Calculated properties

r2SCAN gives Nb2O9Sr3Zn [P-3m1, No. 164] a calculated band gap Eg of 3.3 eV.
r²SCAN+rVV10 predicts that BeHg2Te3 [Cmc21, No. 36] has a V/N of 30 A^3/atom.
r2SCAN predicts that Ag2AsSe3 [P-1, No. 2] has a compression modulus of 23 GPa.
r2SCAN gives Cr5Al8 [R3m] a net spin moment of 0.1 μB/atom.
r2SCAN gives H7Rh2Sr [I4/mmm, No. 139] a density ρ of 4.92 g cm⁻³, a decomposition energy (negative if stable) of 191 meV atom⁻¹, an E_coh of 3.09 eV atom⁻¹ and an electronic density of states at the Fermi level N(EF) of 0.14 per eV per atom.
HSE06 fit to orders, Monte Carlo gives Ag2MnO8SrV2 [C2/c, No. 15] (transition: Curie) a Curie temperature from HSE06 energy mapping of 1 K.
r2SCAN predicts that Fe3MnTa2 [P63/mmc, No. 194] has a shear modulus μ of 103 GPa and a Young's modulus of 260 GPa.
r2SCAN predicts that layered LiRhO2 [R-3m] has a V/N of 9 A^3/atom.
r2SCAN gives GaHfRh [P-62m, No. 189] a density ρ of 11.81 g cm⁻³, a decomposition energy (negative if stable) of -19 meV atom⁻¹, an E_coh of 5.78 eV atom⁻¹ and an electronic density of states at the Fermi level N(EF) of 0.69 per eV per atom.
r²SCAN+rVV10 predicts that the (40-1) surface of I2S3Tl8 [C2/m, No. 12] (remark: perhaps lowered by a distortion) has a specific surface energy of 0.3 J/m².
r2SCAN gives As4Ba3Ni6O24V2 [P1, No. 1] a largest atom-resolved magnetic moment of 1.65 μB, a Js of 0.00 T and a FM stabilisation energy against the most favourable competing order of -9 meV per magnetic atom.
G0W0@r²SCAN, before the exciton gives GeSSe [I212121, No. 24] a calculated QP gap Eg (G₀W₀, no e–h interaction) of 3.35 eV.
r2SCAN gives S3Y2 [R-3c, No. 167] a density ρ of 3.58 g cm⁻³, a decomposition energy (negative if stable) of 20 meV atom⁻¹ and an E_coh of 5.81 eV atom⁻¹. Measurements on S3Y2 (P21/m) find a cohesive energy of 5.91 eV per atom (heats of formation). Measurements on S3Y2 (δ, P21/m) find a density of 3.87 g/cm³.
HSE06 predicts that Ca2O8Ti3 [C2/m, No. 12] has a calculated min. direct gap of 4.63 eV.
AFQMC on cohesion (with the RPA's size correction) predicts that BaINSr [R-3m, No. 166] has a cohesive energy from auxiliary-field quantum Monte Carlo of 3.728 eV atom⁻¹ and a relative correlation contribution to the cohesive energy of 47 %.
r2SCAN gives the (102) surface of FeGaMn [Pnma, No. 62] a specific surface energy of 1.8 J/m².
r²SCAN+rVV10 predicts that In2SnY [P4/mmm, No. 123] has an E_form of -0.5 eV atom⁻¹.
G0W0@r²SCAN (with r²SCAN's spin-orbit coupling added) predicts that SrZrO3 [Pnma] has a calculated direct bandgap Eg,dir (G0W0 with SOC) of 5.95 eV and a calculated G₀W₀+SOC gap difference Eg(direct) − Eg(fundamental) of 0.03 eV.
HSE06 predicts that ilmenite (FeO3Ti) has a V/N of 10 A^3/atom. In the lab, it shows a volume of 10.53 Å³/atom (diffraction).
r2SCAN predicts that S6Sb3Y [P21/m, No. 11] has a compression modulus of 26 GPa.
r²SCAN+rVV10 predicts that Bi2S2Te [R3m, No. 160] has an E_form of -0.4 eV atom⁻¹.
r2SCAN predicts that L12 TiZn3 has a compression modulus of 112 GPa.
r2SCAN predicts that simple cubic As (non-spin-polarized) has a shear modulus μ of 51.6 GPa and a Young's modulus of 129 GPa. Measurements on As (R-3m) find a Young's modulus of 75.8 GPa.
the RPA on a reaction (on r²SCAN's orbitals) predicts that As6Mg4Rh7 [Im-3m, No. 229] has an energy to release solid magnesium in the random phase approximation of 1.35 eV per Mg atom.